Calculations on chalcopyrite CdGeP2 [I-42d] (+0.5% biaxial strain in the (001) plane) with DFT (LDA) yield a calculated smallest direct gap of 0.781 eV. In the lab, unstrained CdGeP2 (chalcopyrite, I-42d) shows a band gap of 1.8 eV (298 K). With r²SCAN+D3(BJ), we obtain for Ca2Ga2Se5 [P-3m1] (keeping the Ca2Al2Se5 lattice) a calculated smallest direct gap of 0.421 eV. With hybrid DFT (HSE06), we obtain for beta-BeO ((100)-plane biaxial strain: -1.2%) a calculated smallest direct gap of 9.244 eV. In experiments on unstrained BeO (wurtzite, P63mc), the band gap is 10.6 eV. Calculations on BaZn2MgSi2O8 [P-3] with mTASK yield a calculated smallest direct gap of 5.994 eV. With r²SCAN0, we obtain for cadmoselite (CdSe) ((10-10)-plane biaxial strain: +1%) a calculated smallest direct gap of 2.408 eV. As measured, unstrained CdSe (P63mc) has a band gap of 1.7 eV (bulk). Calculations on ordered Cs0.5Rb0.5BiS2 [C2] (strained +3.6% in shear between [100] and [010]) with DFT (r2SCAN) yield a calculated smallest direct gap of 2.229 eV. With DFT (r2SCAN), we obtain for PbCd2Te3 [Cc] a calculated smallest direct gap of 1.980 eV. Calculations on Hf2ZrSSe5 [Cm] with vdW-DF3-opt1 yield a calculated smallest direct gap of 1.242 eV. With GW (G0W0 from r²SCAN), we obtain for B3N2As [C222] a calculated smallest direct gap of 1.752 eV. With DFT-PBEsol, we obtain for NaBC [P63/mmc] a calculated smallest direct gap of 0.827 eV. Calculations on ordered GaTe0.5S0.5 [P63mc] (under an applied pressure of 4 GPa) with DFT (LDA) (remark: doubtful: the gap is so narrow that the bands may be crossed or inverted) yield a calculated smallest direct gap of 0.345 eV. With DD-r²SCANH, we obtain for Ba2YAg5S6 [C2/m] a calculated smallest direct gap of 2.600 eV. Calculations on InGaAl2N4 [C2/m] (at 5 GPa) with DFT-PBEsol yield a calculated smallest direct gap of 2.253 eV. Calculations on NaBiHf2O6 [Imm2] with evGW0@PBEsol yield a calculated smallest direct gap of 4.683 eV. With hybrid DFT (HSE06), we obtain for MgHg2Zn3S6 [P3m1] (under an applied pressure of 1.5 GPa) a calculated smallest direct gap of 1.897 eV. Calculations on Zn3Cd2In2S8 [F222] with hybrid DFT (HSE06) yield a calculated smallest direct gap of 2.333 eV.